Computed values

Formula; Symmetry; Case; Method; Remark; Highest phonon wavenumber at q = 0 (without LO–TO splitting) [cm⁻¹]; expt.
Zr2TaNbGe2; Immm; -; hybrid DFT (HSE06); without LO-TO splitting; 276; -
tetragonal MnCo₂Pd; P4mm; 9 GPa; DFT (r2SCAN); without LO-TO splitting; 285; -
rhombohedral CdAl₄As₄Te; R3m; at the lattice parameters of CdAl₄P₄Te; PET-OMAD-S (machine-learned potential); without LO-TO splitting; 397; -
monoclinic ZrS₂Br₂; C2/m; (001) plane strained biaxially by +1%; HSE06+D3; without LO-TO splitting; 575; -
tetragonal Sc₃ZnAl₂; P4/mmm; (110) plane strained biaxially by -1.5%; DFT (PBEsol); without LO-TO splitting; 300; -
TaNO; C2/m; -2.4% biaxial strain in the (100) plane; DFT (PBEsol); without LO-TO splitting; 958; unstrained TaNO (P21/c): highest zone-centre phonon = 835 cm⁻¹ (powder, Raman at ambient conditions)
cubic lithium tetracyanoborate; P-43m; -; DFT (r2SCAN); without LO-TO splitting; 2334; -
triclinic strontium hafnium selenide; P-1; at the lattice parameters of BaHfSe₃; PET-MAD-S 1.6 (machine-learned potential); without LO-TO splitting; 215; -